LiAg2Sb (Fm-3m) was studied in DFT-PBEsol, where its lattice parameter a equals 6.638 Å, its mass density equals 7.822 g/cm3 and its mean nearest-neighbor separation equals 2.874 Å.
Within Stillinger-Weber (force field), Zn3CdSe3Te (Cm, #8) (-3.6% [010] uniaxial strain, lateral dimensions fixed) is found to have an E_strain of 13.02 meV per atom and a stress along the uniaxial loading direction (positive for tension) of -4.648 GPa.
Within PET-OMAD-S (machine-learned potential), SnGeSi6 (R3m, #160) is found to have a mean atomic volume of 21.9 Å^3/atom.
Within DFT-PBE, CuO (P42/mmc) (at 6 GPa) is found to have a mean atomic volume of 10.9 Å^3/atom. Experimentally, CuO (C2/c) at ambient pressure has a volume of 10.11 Å³/atom (diffraction).
Within r²SCAN+rVV10, PbO (Pmn21) (-0.75% biaxial strain in the (010) plane) is found to have a mean atomic volume of 18.5 Å^3/atom. In experiments on unstrained PbO (P4/nmm), the volume is 19.65 Å³/atom (30 K, diffraction).
PbSb2Nb2O9 (I4/mmm, #139) was studied in r²SCAN+rVV10, where its calculated bandgap energy equals 1.47 eV.
Within DFT (r2SCAN), SiGe2N4 (P21/m, #11) (remark: doubtful: it includes the strain energy of another functional's geometry) is found to have an enthalpy of formation of -0.55 eV/atom.
Mn2SbCl (P3m1, #156) was studied in DFT-PBEsol (remark: doubtful: the cell's symmetry or starting geometry may have kept it from a lower structure), where its enthalpy of formation equals 0.25 eV/atom.
Within MACE-MPA-0 (machine-learned potential), NiCu2Ir (P3m1, #156) (remark: without LO-TO splitting) is found to have a top zone-centre optical mode of 258 cm⁻¹.
CdZn3O4 (Amm2) was studied in GW (G0W0 from PBE), where its calculated bandgap energy equals 0.85 eV. As measured, CdZn3O4 (alloy, P63mc) has a band gap of 2.46 eV (film, near-band-edge luminescence).
Within PET-OMat-S (machine-learned potential), L12 LaPd3 (Pm-3m) is found to have a Voigt–Reuss–Hill shear modulus of 45.08 GPa, a Young's modulus E in the Hill approximation of 118.6 GPa, a C11 of 161.5 GPa, a C12 of 79.86 GPa, a C44 of 48.17 GPa and a νH of 0.315.
Bi2AlIn (R3m, #160) (+1.6% (0001) biaxial strain) was studied in DFT-PBEsol, where its mean atomic volume equals 35.5 Å^3/atom.
Within AM05, InF3 (R-3c, #167) (at a pressure of 5 GPa) is found to have a calculated bandgap energy of 4.22 eV. Experimentally, InF3 (R-3c) at ambient pressure has a band gap of 8.2 eV.
Within SevenNet-0+D3(BJ) (machine-learned potential), NaCsF2 (R-3m, #166) is found to have a bulk modulus B of 31 GPa.
Within DFT-PBE, zinc-blende ZnS (F-43m, #216) (+1.6% [001] uniaxial strain, lateral dimensions fixed) is found to have a calculated bandgap energy of 1.93 eV. Measurements on unstrained ZnS (zincblende, F-43m) find a band gap of 3.54 eV (300 K, direct).
Within MACE-MPA-0 (machine-learned potential), VHf3N4 (Pm-3m, #221) is found to have an enthalpy of formation of -1.63 eV/atom.